Computed values

* ordered GeSe0.4Te0.6 (R-3m): PET-OMat-S (machine-learned potential) volume 25.3 Å^3/atom
* CuO2 (Cmcm), at 5 GPa: r2SCAN+D3(BJ) volume 8.8 Å^3/atom; vs lab value: CuO2 (Fmmm) at ambient pressure: volume = 18.93 Å³/atom (diffraction)
* NbGa2 (I4/mmm), at 9 GPa: PET-OMat-S (machine-learned potential) volume 15.7 Å^3/atom
* Sc2InN3 (P-3m1): revPBE volume 12.3 Å^3/atom
* SnPbSi2O8 (Imm2): r2SCAN volume 10.4 Å^3/atom
* In4Sb3Bi (Pmm2): PBEsol volume 35.5 Å^3/atom
* SnSiGe2 (P3m1), -3% uniaxial strain along [1-100]: PBE volume 25.4 Å^3/atom
* zinc blende PbTe: GFN1-xTB (tight binding) volume 43.6 Å^3/atom; vs lab value: PbTe (Fm-3m): volume = 33.60 Å³/atom (diffraction)
* MgLu2S4 (I-42d): PBEsol volume 18.5 Å^3/atom; vs lab value: MgLu2S4 (Fd-3m): volume = 23.44 Å³/atom (diffraction)
* Cu2O (Pn-3m), at 4 GPa: PBE+U volume 13.4 Å^3/atom; vs lab value: Cu2O (Pn-3m) at ambient pressure: volume = 12.96 Å³/atom (diffraction)
* rhombohedral BaTiO3: PBEsol volume 12.8 Å^3/atom; vs lab value: volume = 12.84 Å³/atom (diffraction)
* Al8O8TeSe3 (C2/m): PET-OMAD-S (machine-learned potential) volume 15.4 Å^3/atom
* IrNi3Si4 (Cc), -0.8% uniaxial strain along [001]: GFN1-xTB (tight binding) volume 14.2 Å^3/atom
* Fe3TeO6 (R3), +1.5% uniaxial strain along [0001]: SevenNet-0 (machine-learned potential) volume 11.7 Å^3/atom
* ilmenite NiTiO3 (R-3), -1.2% uniaxial strain along [1-100]: PBE volume 10.2 Å^3/atom; vs lab value: unstrained NiTiO3 (R-3): volume = 10.11 Å³/atom (diffraction)
* CrSnNbO6 (R3): PBE+U volume 13.7 Å^3/atom
* Ga5InN6 (P3m1): PET-OMAD-S+D3(BJ) (machine-learned potential) volume 11.8 Å^3/atom
* ordered CdS0.25Se0.5Te0.25 (Pm), -1% biaxial strain in the (001) plane: PET-MAD-S 1.6 (machine-learned potential) volume 29.1 Å^3/atom
* Ti3MoN2 (Imm2): PBEsol volume 12.2 Å^3/atom
* SnSi3CGe3 (Pmm2), -2.4% biaxial strain in the (001) plane: GFN1-xTB (tight binding) volume 19.6 Å^3/atom
* RbLaAsCl (R3m): PET-OMAD-S (machine-learned potential) volume 32.5 Å^3/atom
* Zn3TlPAs2 (P-6m2): PBEsol volume 21.1 Å^3/atom
* ScCu2InO4 (C2/m), +2% uniaxial strain along [001]: SevenNet-l3i5 (machine-learned potential) volume 13.8 Å^3/atom
* klockmannite CuSe (P63/mmc), +0.8% biaxial strain in the (0001) plane: PET-OMat-S (machine-learned potential) volume 20.7 Å^3/atom; vs lab value: unstrained CuSe (P63/mmc): volume = 19.31 Å³/atom (diffraction)
* ordered InAl0.5Ga0.5O3 (Cm), -1.6% biaxial strain in the (001) plane: PBEsol volume 11.1 Å^3/atom
* IrCo2NiSi8 (R3m): PET-OMat-S (machine-learned potential) volume 13.6 Å^3/atom
* TiYAl2O6 (P4/mmm): PBEsol volume 9.6 Å^3/atom
* Pb2SbVO6 (Amm2): MACE-MPA-0 (machine-learned potential) volume 13.6 Å^3/atom
* ordered Hf0.75Ti0.25N (R-3m), +1.6% biaxial strain in the (10-10) plane: PET-MAD-S 1.6 (machine-learned potential) volume 11.3 Å^3/atom
* CdSnO3 (R32), -1.5% biaxial strain in the (11-20) plane: PBE volume 13.1 Å^3/atom
* TaZn2 (P6_3/mmc), -1% biaxial strain in the (0001) plane: PBE volume 14.8 Å^3/atom
* cubic SrTiO3 (Pm-3m), -2% biaxial strain in the (001) plane: r2SCAN volume 11.7 Å^3/atom; vs lab value: unstrained SrTiO3 (Pm-3m): volume = 11.91 Å³/atom (diffraction)